Computed values

PBEsol predicts that TlY2CuS4 (Cmcm) has a bulk modulus of 62 GPa.

SevenNet-l3i5 (machine-learned potential) gives BaSrPb2O6 (P4/mmm) a bulk modulus of 107 GPa.

MACE-MPA-0 (machine-learned potential) gives CaCNi3 (Pm-3m) a bulk modulus of 148 GPa.

PET-MAD-S 1.6 (machine-learned potential) predicts that ordered Hf0.4Ti0.6C (R-3m) has a bulk modulus of 226 GPa.

SevenNet-l3i5 (machine-learned potential) predicts that HfV3N4 (P4/mmm) has a bulk modulus of 377 GPa.

GFN1-xTB (tight binding) predicts that SnGe (P63/mmc) has a bulk modulus of 98 GPa.

PET-OMAD-S (machine-learned potential) predicts that chalcopyrite AgAlTe2 has a bulk modulus of 47 GPa.

PBE gives TiGe (F-43m) (at the lattice parameters of SnGe) a bulk modulus of 27 GPa.

r2SCAN gives PtPb2 (I4/mcm) a bulk modulus of 84 GPa.

PBE predicts that Al6PAs3Sb2 (P3m1) has a bulk modulus of 61 GPa.

revPBE+D3(BJ) predicts that B3As2Sb (Imm2) has a bulk modulus of 127 GPa.

r²SCAN+rVV10 gives PbSO4 (Pmn2_1) a bulk modulus of 53 GPa. In the lab, PbSO4 (Pnma) shows a bulk modulus of 59 GPa (synchrotron X-ray diffraction in a diamond anvil cell).

PBE predicts that NiSi (P2_13) (at the lattice parameters of RuSi) has a bulk modulus of 30 GPa. In the lab, unstrained NiSi (P213) shows a bulk modulus of 161 GPa (powder, diamond anvil cell XRD at room temperature).

r2SCAN gives gray tin (Sn) a bulk modulus of 44 GPa. Experiment gives it a bulk modulus of 42.6 GPa (α (diamond cubic)).

PET-OMat-S (machine-learned potential) predicts that W2NbCN2 (Cm) (Cm site ordering, fraction of unlike pairs = 67%) has a bulk modulus of 313 GPa.

PBEsol predicts that Ti4CN3 (Pm-3m) (at 7.5 gigapascals) has a bulk modulus of 325 GPa.